At the HSE06 level, a nanosheet of Pt₂SnHfS₈ (remark: doubtful: it includes the strain energy of another functional's geometry) shows an alloy formation energy referenced to the corresponding HfPtS₄ and SnPtS₄ sheets of 16.78 meV atom⁻¹. According to CHGNet 0.3.0+D3(BJ) (machine-learned potential), Zn₆Mg₆S₅ClSe₆ (P3m1) (middle pair) has an energy change ΔE on forming the pair from isolated defects of 0.258 eV. According to optB88-vdW, neutral antisite In on the Sc sublattice (In_Sc) in AlScIn₂O₄ (P-3m1) (32-atom cell, from the pure elements) (remark: doubtful: it includes the strain energy of another functional's geometry) has an E_f of 6.03 eV. According to LDA, a (001)-oriented surface of monoclinic AlGaO₃ (C2/m) (11.0 Å film) has a conduction band minimum below the vacuum level of 5.50 eV. When AlAs (F-43m) is measured, the ionisation energy is 6 eV. At the PBE level, a (11-20)-oriented surface of wurtzite aluminum arsenide (8.1 Å film) shows an ionization energy of 5.50 eV. According to r²SCAN, a neutral native Lu interstitial (Luᵢ) in Cu₃Ba₂LuO₆ (P4/mmm) (48-atom cell, from the pure elements) has an E_f of -0.54 eV. At the PW91 level, ScLa₃O₆ (R3) (remark: doubtful: it includes the strain energy of another functional's geometry) shows an enthalpy of formation of -3.50 eV per atom. According to PBE, LiGaS₂ (lithium gallium sulfide) (I-42d) has a Debye temperature (elastic) of 335.9 K. At the r²SCAN level, Li₄C₂S₅O (P1) (remark: doubtful: it includes the strain energy of another functional's geometry) shows a formation energy referenced to the C2/c phases of Li₂CO₃ and Li₂CS₃ of 17.59 meV atom⁻¹. At the Stillinger-Weber (force field) level, HgCdSTe (P3m1) shows an elastic constant C44 of 19.69 GPa, an isotropic Poisson ratio (VRH) of 0.322, a longitudinal sound velocity vl (polycrystalline) of 3.416 km/s, an isotropic aggregate VS of 1.751 km/s and a Debye temperature (elastic) of 189.8 K. According to HSE06@PBE, the (11-20) surface of In2GaAlN4 (P3m1) (5.1 Å film) has a conduction band minimum below the vacuum level of 4.45 eV. According to PBEsol, a (110)-oriented surface of NiFeP₄ (P2/m) (10.0 Å film) (remark: doubtful) has an average DOS within approximately ±0.2 eV of the Fermi level of 0.264 states/eV per atom. At the vdW-DF-cx level, a (100) film of TaMo (about 10 Å thick, with W for the outermost Ta) shows a theoretical VBM–CBM gap of 0.00 eV. In the lab, bulk AlP (F-43m) shows a smallest direct gap of 3.62 eV (experimental value from Madelung's handbook). According to HSE06@PBE, a (10-10)-oriented surface of wurtzite aluminium phosphide (6.7 Å film) has a theoretical lowest direct band-gap energy E_dir of 2.932 eV. According to PBE, IrRuSi₄ (R-3m) has an enthalpy of formation of -0.37 eV per atom. According to r²SCAN, a neutral Al vacancy (site 1 of 2) in Sc3InAl2Sb6 (P4mm) (48-atom cell, from the pure elements) (remark: doubtful: it includes the strain energy of another functional's geometry) has an E_f of 0.31 eV. According to vdW-DF-cx, Cd-site Sb (Sb_Cd) (site 2 of 4) in Cd₄Mg₂Se₃Te₃ (P3m1) (1 in 12) (remark: doubtful: the moment doesn't fit the electron count, so bands are partly filled on this k-mesh) has a cell spin magnetic moment of 0.778 μB and a highest spin moment of any atom of 0.414 μB. According to PBE, Ge (Ia-3) has an average DOS within approximately ±0.4 eV of the Fermi level of 0.181 states/eV per atom. According to r²SCAN+SOC, a neutral N vacancy (V_N) (site 2 of 4) in Ti₂HfN₃ (P2/m) (24-atom cell) has an average DOS within approximately ±0.4 eV of the Fermi level of 0.411 states/eV per atom. According to PBE, a film, in (100) orientation, of Ag₃Ni₂ (about 8 Å thick, with Au for the outermost Ag) has a vacuum work function of 4.93 eV. At the PBE level, a neutral Ga vacancy (V_Ga) in Ga₂InAs₃ (Cm) (30-atom cell, from the pure elements) shows an E_f of 3.19 eV. According to PBEsol, the (11-20) surface of KScO2 (R-3m) (6.4 Å film) has an ionization energy of 4.01 eV. At the rev-vdW-DF2 level, a neutral Te-on-Nb antisite in NbWTe4 (P-6m2) (24-atom cell, from the pure elements) shows an E_f of 2.89 eV. At the optB88-vdW level, the (010) surface of NbMo (Cmmm) (13.8 Å film) (remark: doubtful: it includes the strain energy of another functional's geometry) shows an E_surf of 2.60 J/m². At the PBE level, the (11-20) surface of NaCrSe2 (R-3m) (7.6 Å film) shows a highest spin moment of any atom of 3.062 μB. At the PBE level, Nb-site Sc (Sc_Nb) in NbTaC (P3m1) (1 in 9) shows an average DOS within approximately ±0.4 eV of the Fermi level of 0.427 states/eV per atom. According to SCAN, TiW2MoSe4Te3S (Pm) has an average DOS within approximately ±0.4 eV of the Fermi level of 0.284 states/eV per atom. According to r²SCAN, ZnLi₃Ag₄ (Im-3m) has an average DOS within approximately ±0.4 eV of the Fermi level of 0.287 states/eV per atom. According to optB86b-vdW, Si substituting for B (site 1 of 4) in AlBN2 (P3m1) (25% Si) (remark: doubtful: the moment doesn't fit the electron count, so bands are partly filled on this k-mesh) has a cell spin magnetic moment of 0.851 μB and a highest spin moment of any atom of 0.115 μB. At the LDA level, Zn₄Se₂TeS (I-42m) shows a static k value of 10.3. At the PBEsol level, a neutral Zr vacancy (V_Zr) (14-fold site) in PtTiZr₂Si₄ (Pm) (32-atom cell) (remark: doubtful: the average over energy may be far from the value at the Fermi level itself, and can even change the other way) shows an average DOS within approximately ±0.4 eV of the Fermi level of 0.519 states/eV per atom. According to PET-OMat-S (machine-learned potential), rocksalt calcium selenide has a volume per atom of 26.6 Å^3/atom.